hexagonal PrCo4B (#191) / GGA-PBE / volume 12.9 Å^3/atom; vs lab value: volume 13.02 Å³/atom (diffraction)
hexagonal lithium aluminum oxide LiAlO<sub>2</sub> (P6<sub>3</sub>mc) / GGA-PBE / volume 8.4 Å^3/atom; vs lab value: LiAlO2 (P41212): volume 10.52 Å³/atom (diffraction)
tetragonal sodium mercury molybdenum fluoride Na<sub>2</sub>HgMoF<sub>4</sub> (I4/m) / r²SCAN+U / volume 18.9 Å^3/atom
La5Bi3 (P63/mcm) / r²SCAN+rVV10 / volume 34.0 Å^3/atom
Ni3SnSi2 (Cmc21) / r2SCAN meta-GGA / volume 13.8 Å^3/atom
hexagonal hafnium iron phosphide Hf<sub>2</sub>Fe<sub>3</sub>P (P6<sub>3</sub>/mmc) / r2SCAN meta-GGA / volume 13.8 Å^3/atom
Cr2VMoO8 (Cm) / r²SCANh / volume 10.3 Å^3/atom
tetragonal calcium tantalum oxide CaTa<sub>2</sub>O<sub>6</sub> (P4/mmm) / r2SCAN meta-GGA / volume 13.4 Å^3/atom; vs lab value: CaTa2O6 (Pnma): volume 12.41 Å³/atom (diffraction)
ScAlSi (I4/mmm) / r2SCAN meta-GGA / volume 17.2 Å^3/atom
orthorhombic Ac-Au-Al compound AcAuAl<sub>2</sub> (Cmcm) / r2SCAN meta-GGA / volume 23.7 Å^3/atom
BaAg2Ge2 (I4/mmm) / GGA-PBEsol / volume 22.1 Å^3/atom; vs lab value: volume 22.42 Å³/atom (diffraction)
monoclinic rubidium manganese selenide Rb<sub>4</sub>MnSe<sub>3</sub> (Cc) / GGA-PBE / volume 44.2 Å^3/atom